rhombohedral InVO3 in R3c, rhombohedral / PBEsol / lattice constant a: 5.295 Å / length of lattice vector c: 13.67 Å / density ρ: 6.413 g/cc / average nearest-neighbor distance ⟨dNN⟩: 2.007 Å / mean V–neighbor distance (6 nearest neighbors): 2.008 Å
rhombohedral Na4HgP2 in R-3m, rhombohedral, Ge-on-P substitution, 1/8 substitution / r2SCAN / lattice constant a: 4.994 Å / length of lattice vector c: 25.76 Å / mean dopant–nearest-neighbour distance: 2.483 Å / per-atom volume change ΔV/V0: 1.506 %
monoclinic InGaAs2 in Cm, monoclinic / PBEsol / lattice constant a: 13.78 Å / unit cell dimension b: 4.156 Å / length of lattice vector c: 7.219 Å / density ρ: 5.455 g/cc / average nearest-neighbor distance ⟨dNN⟩: 2.505 Å / angle β between the conventional lattice vectors a and c: 99.92 degrees
monoclinic GeSi4C in Cm, monoclinic, B-on-C substitution, 1/6 substitution / PBE / lattice constant a: 12.19 Å / unit cell dimension b: 3.562 Å / length of lattice vector c: 5.240 Å / average distance from the dopant site to its 4 nearest neighbors: 2.059 Å / per-atom volume change ΔV/V0: 0.691 %
monoclinic Mg3ZnO4 in C2/m, monoclinic / PBEsol / lattice constant a: 9.904 Å / unit cell dimension b: 2.991 Å / length of lattice vector c: 5.174 Å / density ρ: 4.451 g/cc / average nearest-neighbor distance ⟨dNN⟩: 2.104 Å / angle β between the conventional lattice vectors a and c: 100.1 degrees
tetragonal Co2PdNi2 in I4mm, tetragonal / LDA / lattice constant a: 2.506 Å / length of lattice vector c: 17.47 Å / density ρ: 10.34 g/cc / average nearest-neighbor distance ⟨dNN⟩: 2.428 Å / minimum distance between any two atoms: 2.392 Å
orthorhombic Y3In4AlN8 in C222, orthorhombic / PBEsol / lattice constant a: 6.639 Å / unit cell dimension b: 9.226 Å / length of lattice vector c: 6.663 Å / density ρ: 7.040 g/cc / average nearest-neighbor distance ⟨dNN⟩: 2.246 Å / mean In–neighbor distance (6 nearest neighbors): 2.349 Å
alpha-cristobalite germanium dioxide in P41212, tetragonal, Si-on-Ge substitution, 1/8 substitution / PBEsol / lattice constant a: 4.978 Å / length of lattice vector c: 7.116 Å / average distance from the dopant site to its 4 nearest neighbors: 1.630 Å / per-atom volume change ΔV/V0: -0.344 %
layered hexagonal aluminum nitride, Ge-on-Al substitution, 1/16 substitution / PBE / lattice constant a: 3.330 Å / length of lattice vector c: 4.229 Å / average distance from the dopant site to its 5 nearest neighbors: 2.071 Å / per-atom volume change ΔV/V0: 2.107 %
monoclinic Ga2Al4As2PSb3 in Pm, monoclinic / PBEsol / lattice constant a: 7.188 Å / unit cell dimension b: 4.150 Å / length of lattice vector c: 10.18 Å
fcc indium / r2SCAN / lattice constant a: 4.723 Å / density ρ: 7.237 g/cc / average nearest-neighbor distance ⟨dNN⟩: 3.340 Å / mean In–neighbor distance (12 nearest neighbors): 3.340 Å [observed: In (face-centred tetragonal, I4/mmm): density 7.3 g/cm³ (293 K)]
rhombohedral GaBP2 in R3m, rhombohedral, Zn-on-Ga substitution, 1/7 substitution / LDA / lattice constant a: 3.456 Å / length of lattice vector c: 17.60 Å / average distance from the dopant site to its 4 nearest neighbors: 2.234 Å / per-atom volume change ΔV/V0: -1.067 %
SbNbCl4I4 in Imm2 / PBE+D3(BJ) / lattice constant a: 8.426 Å / unit cell dimension b: 8.994 Å / length of lattice vector c: 8.400 Å
monoclinic Ge3Si3N8 in Pm, monoclinic / LDA / lattice constant a: 7.772 Å / unit cell dimension b: 2.977 Å / length of lattice vector c: 7.797 Å
potassium hexafluorosilicate, (110)-oriented film, ≈12-Å-thick layer / PBE / lattice constant a: 5.841 Å / unit cell dimension b: 8.261 Å / average nearest-neighbor distance ⟨dNN⟩: 1.971 Å / vertical height h between the lowest and highest atoms: 11.01 Å
monoclinic Fe2GaN in P21, monoclinic / PBEsol / lattice constant a: 4.361 Å / unit cell dimension b: 4.653 Å / length of lattice vector c: 4.389 Å / density ρ: 7.818 g/cc / average nearest-neighbor distance ⟨dNN⟩: 1.942 Å / angle β between the conventional lattice vectors a and c: 111.2 degrees
Si5C, (11-20) film, about 7 Å thick ({110} on the underlying cubic axes) / PBE / lattice constant a: 6.267 Å / unit cell dimension b: 9.025 Å / average nearest-neighbor distance ⟨dNN⟩: 2.109 Å / vertical height h between the lowest and highest atoms: 6.470 Å
YCuAsP in P4/nmm / PBEsol / lattice constant a: 3.778 Å / length of lattice vector c: 9.633 Å
tetragonal IrPd2NiGe2 in P-4m2, tetragonal / PBE / lattice constant a: 3.727 Å / length of lattice vector c: 6.432 Å / density ρ: 11.32 g/cc / average nearest-neighbor distance ⟨dNN⟩: 2.453 Å / minimum distance between any two atoms: 2.452 Å
PbMg3Se2Te2 in R3m, Ag substituting for Mg (site 1 of 3), 1 in 12 / PBE / lattice constant a: 4.145 Å / length of lattice vector c: 41.77 Å / average distance from the dopant site to its 6 nearest neighbors: 2.924 Å / per-atom volume change ΔV/V0: 0.039 %
PdIn2, (010)-oriented film, ~7 Å thick ({100} of the parent tetragonal lattice) / PBEsol / lattice constant a: 3.631 Å / unit cell dimension b: 8.779 Å / average nearest-neighbor distance ⟨dNN⟩: 2.813 Å / vertical height h between the lowest and highest atoms: 5.679 Å
trigonal lanthanum lutetium oxide in P3m1, trigonal / PBE / lattice constant a: 3.764 Å / length of lattice vector c: 5.996 Å / density ρ: 8.168 g/cc / average nearest-neighbor distance ⟨dNN⟩: 2.279 Å / minimum distance between any two atoms: 2.143 Å
β-InGaO3, Zn-on-Ga substitution, 12.5% Zn doping / PBEsol / lattice constant a: 13.04 Å / unit cell dimension b: 3.243 Å / length of lattice vector c: 6.006 Å / average distance from the dopant site to its 4 nearest neighbors: 1.932 Å / per-atom volume change ΔV/V0: 0.560 %
SnBiSbS4, sheet / PBEsol / lattice constant a: 3.957 Å / vertical height h between the lowest and highest atoms: 9.887 Å
4H-silicon carbide, P-on-C substitution (site 2 of 2), 1/16 substitution / r2SCAN / lattice constant a: 3.114 Å / length of lattice vector c: 10.21 Å / average distance from the dopant site to its 4 nearest neighbors: 2.169 Å / per-atom volume change ΔV/V0: 3.845 %
trigonal Ga2AlP3 in P3m1, trigonal / LDA / lattice constant a: 3.827 Å / length of lattice vector c: 9.372 Å / density ρ: 3.622 g/cc / average nearest-neighbor distance ⟨dNN⟩: 2.340 Å / minimum distance between any two atoms: 2.335 Å
HfZrSi2O8 in I-4m2 / PBE / lattice constant a: 6.661 Å / length of lattice vector c: 6.018 Å
antifluorite lithium selenide in Fm-3m, cubic / PBEsol / lattice constant a: 5.946 Å / density ρ: 2.933 g/cc / average nearest-neighbor distance ⟨dNN⟩: 2.575 Å / mean Se–neighbor distance (8 nearest neighbors): 2.575 Å [observed: a = 6.01 Å (cF12), density 2.83 g/cm³ (fluorite, X-ray)]
monoclinic Si2GeSn in Cm, monoclinic / r2SCAN / lattice constant a: 15.23 Å / unit cell dimension b: 4.037 Å / length of lattice vector c: 9.712 Å / density ρ: 4.292 g/cc / average nearest-neighbor distance ⟨dNN⟩: 2.441 Å / angle β between the conventional lattice vectors a and c: 105.9 degrees
monoclinic Hf4TiSe10 in C2/m, monoclinic / PBE+D3(BJ) / lattice constant a: 31.79 Å / unit cell dimension b: 3.674 Å / length of lattice vector c: 6.027 Å / angle β between the conventional lattice vectors a and c: 90.03 degrees
trigonal Al6P3As2Sb in P3m1, trigonal, Si-on-As substitution (site 2 of 2), 25% Si doping / PBE / lattice constant a: 3.997 Å / length of lattice vector c: 20.05 Å / average distance from the dopant site to its 4 nearest neighbors: 2.484 Å / per-atom volume change ΔV/V0: -0.170 %
trigonal CaMn2Sb2 in P-3m1, trigonal, at a (0001) biaxial strain of -2.4%, indices referred to the ordered structure's axes / PBEsol / lattice constant a: 4.251 Å / length of lattice vector c: 7.532 Å [observed: unstrained CaMn2Sb2 (P-3m1): a = 4.536, c = 7.493 Å (single crystal, single-crystal XRD)]